With r2SCAN meta-GGA, we obtain for α-NaVO3 a D_calc of 2.93 g/cm³, an energy above the convex hull of competing phases of -63 meV atom⁻¹ and a cohesive energy (E_coh) of 5.36 eV atom⁻¹. In the lab, it shows a density of 2.91 g/cm³ (α, monoclinic, single crystal, calculated from measured cell, X-ray density).
With DFT (PBE), we obtain for rhombohedral Tl2Sr2Se3 [R-3m] a calculated minimum vertical gap between the valence and conduction bands of 1.49 eV.
Calculations on rhombohedral Se2IBr2Cl [R3] with r²SCAN+D4 yield a D_calc of 3.92 g/cm³ and an energy above the convex hull of competing phases of 127 meV atom⁻¹.
Calculations on monoclinic NaBH4 [Cc] with DFT (PBE) yield a magnetic moment of 0.00 μB per atom.
With HSE06 hybrid DFT, we obtain for chalcopyrite AgInS2 [I-42d] a calculated minimum vertical gap between the valence and conduction bands of 1.52 eV, a D_calc of 4.80 g/cm³ and an energy above the convex hull of competing phases of -63 meV atom⁻¹. In experiments on it, the band gap is 1.9 eV (chalcopyrite) and the density is 5 g/cm³ (chalcopyrite, X-ray).
Calculations on monoclinic K2CrCl4 [P2_1/c] with r²SCAN+rVV10 yield a V/N of 26.8 A^3/atom.
With spin-polarised G₀W₀@HSE06, we obtain for monoclinic LiCoFeO3 [C2/m] (start: HSE06) a height of the lowest empty d state above the conduction band bottom from one-shot GW on top of HSE06 of 0.00 eV.
Calculations on tetragonal Ruddlesden–Popper La4Ni3O10 with r2SCAN meta-GGA yield a D_calc of 7.23 g/cm³, an energy above the convex hull of competing phases of 3 meV atom⁻¹, a cohesive energy (E_coh) of 6.10 eV atom⁻¹ and an electronic density of states at the Fermi level N(EF) of 0.09 per eV per atom. Measurements on La4Ni3O10 (Fmmm) find a density of 7.16 g/cm³ (powder, 298 K, from literature cell parameters, X-ray density).
Calculations on BaCO3 [R3m] with r²SCAN+rVV10 yield a magnetic moment of 0.00 μB per atom.
Calculations on hexagonal ZnWO4 [P6_3mc] with DFT (PBE) yield a formation energy from the elements of -1.96 eV atom⁻¹. Experiment gives ZnWO4 (P2/c) a formation enthalpy of -1231 kJ/mol (298 K, Kubaschewski's thermochemical tables).
Calculations on orthorhombic RbAgFeF6 [Pmmm] with HSE06 hybrid DFT yield a bandgap calculated with the HSE06 hybrid functional of 1.50 eV.
Calculations on monoclinic CoF3 [C2/c] (transition: Néel) with r²SCAN+U fit to orders, mean field yield a Néel temperature in the mean-field approximation from a fit to the energies of magnetic configurations of 525 K.
Calculations on Y8Co2Zn7 [P2/m] with r2SCAN meta-GGA yield a calculated band gap of 0.00 eV.
Calculations on monoclinic NaGeNbO5 [C2/c] with r2SCAN meta-GGA yield a D_calc of 4.34 g/cm³, an energy above the convex hull of competing phases of -4 meV atom⁻¹ and a cohesive energy (E_coh) of 5.60 eV atom⁻¹.
Calculations on Th3ZrSb5 [P63/mcm] with r²SCAN+rVV10 yield a formation energy from the elements of -1.00 eV atom⁻¹.
With DFT (PBE), we obtain for Mg3(BO3)I3 [P-1] a magnetic moment of 0.00 μB per atom.
With r2SCAN meta-GGA, we obtain for LiAc2TaO6 [R-3] a D_calc of 9.22 g/cm³, an energy above the convex hull of competing phases of -23 meV atom⁻¹ and a cohesive energy (E_coh) of 6.75 eV atom⁻¹.
With G₀W₀@r²SCAN, before the exciton, we obtain for triclinic LiHSO4 [P1] a one-shot GW bandgap before subtracting the exciton binding energy of 10.03 eV.
Calculations on cubic FeCoNiSi [F-43m] with r2SCAN meta-GGA yield a maximum local magnetic moment of 2.99 μB, a saturation magnetisation μ_0M_s of 0.00 T, an unsigned degree of spin polarisation at EF of 0.0 % and an energy gain of the FM state over the most stable alternative spin configuration of -17 meV per magnetic atom.
With r2SCAN meta-GGA, we obtain for triclinic La2CuRuO6 [P-1] a V/N of 12.5 A^3/atom.
Calculations on hexagonal antiperovskite Ba3SbN [P63/mmc] with HSE06 hybrid DFT yield a formation energy from the elements of -0.95 eV atom⁻¹.
With r²SCAN+rVV10, we obtain for orthorhombic Mn2NI [Pna2_1] a D_calc of 5.16 g/cm³, an energy above the convex hull of competing phases of 186 meV atom⁻¹ and a cohesive energy (E_coh) of 3.81 eV atom⁻¹.
Calculations on rhombohedral ErSbTe3 [R3m] with r²SCAN+rVV10 yield a V/N of 33.0 A^3/atom.
With r2SCAN meta-GGA, we obtain for hexagonal Pr2Dy3Au4 [P6_3/mcm] a D_calc of 10.95 g/cm³ and an electronic density of states at the Fermi level N(EF) of 0.725 per eV per atom.